DFT results

Within HSE06, cubic Sc4P3N (Pm-3m, no. 221) is found to have a volume of 17.0 Å³ per atom.
Within HSE06, cubic ScTa2 (Fd-3m, no. 227) is found to have a volume of 20.6 Å³ per atom.
Within HSE06, AlNbO4 (I-4m2) is found to have a volume of 11.3 Å³ per atom.
Within AM05, trigonal Cu3O (P-31m, no. 162) (under an applied pressure of 12 GPa) is found to have a volume of 9.9 Å³ per atom.
orthorhombic BaTl2S4 (Cccm, no. 66) was studied in PBEsol, where its volume equals 28.1 Å³ per atom.
Within HSEsol, tetragonal MgNb2Ni3 (P4/mmm, no. 123) (-1.6% (001) biaxial strain) is found to have a volume of 13.2 Å³ per atom.
Within PET-OMat-S (machine-learned potential), InGa3P2Sb2 (P3m1) (+3% biaxial strain in the (0001) plane) is found to have a volume of 28.1 Å³ per atom.
Within PET-MAD-S 1.6 (machine-learned potential), monoclinic Cs2Cd2SnTe4 (C2/m, no. 12) is found to have a volume of 38.7 Å³ per atom.
Within r²SCAN, hexagonal copper(I) telluride (P63/mmc, no. 194) is found to have a volume of 19.4 Å³ per atom.
Within r²SCAN+D3(BJ), monoclinic Sr2SnI6 (C2/m, no. 12) (-1.5% (001) biaxial strain) is found to have a volume of 43.8 Å³ per atom.
Within r²SCAN, wurtz-stannite Ag2CdSiS4 (-0.8% (010) biaxial strain) is found to have a volume of 22.1 Å³ per atom.
Within PBEsol, orthorhombic SrMgPdSnGe (C2221, no. 20) is found to have a volume of 22.4 Å³ per atom.
ZnS (P63mc) (at 10 GPa) was studied in PBEsol, where its volume equals 17.4 Å³ per atom. Experimentally, ZnS (10-layer polytype, P63mc) at ambient pressure has a volume of 19.76 Å³/atom (diffraction).
Within PBEsol, trigonal Mg6Ag2Pd (P-3m1, no. 164) is found to have a volume of 18.4 Å³ per atom.
tetragonal BaSr2Ti3O9 (P4/mmm, no. 123) was studied in r²SCAN, where its volume equals 12.2 Å³ per atom.
Within LDA, monoclinic Ag2MnSiS3Se (Cm, no. 8) is found to have a volume of 20.5 Å³ per atom.
orthorhombic CdZnSe2 (Pmc21, no. 26) was studied in PBEsol, where its volume equals 25.1 Å³ per atom.
Within optB86b-vdW, monoclinic LuScHf2Ge8 (Cm, no. 8) is found to have a volume of 18.6 Å³ per atom.
Within PBEsol, ThCdNAs (R-3m) is found to have a volume of 20.2 Å³ per atom.
Within HSE06, cubic NaBaBiWO6 (F-43m, no. 216) is found to have a volume of 15.1 Å³ per atom.
Within r²SCAN, C54 TiGe2 (Fddd) (+1% biaxial strain in the (001) plane) is found to have a volume of 16.1 Å³ per atom. As measured, unstrained TiGe2 (Fddd) has a volume of 15.97 Å³/atom (diffraction).
Within r²SCAN, monoclinic Cd3SbBr2Cl (Pm, no. 6) is found to have a volume of 37.8 Å³ per atom.
Within PBEsol+U, rhombohedral ZnHfS3 (R-3c, no. 167) is found to have a volume of 20.1 Å³ per atom.
Within HSE06, SrCo2Al3 (P6/mmm) is found to have a volume of 16.7 Å³ per atom.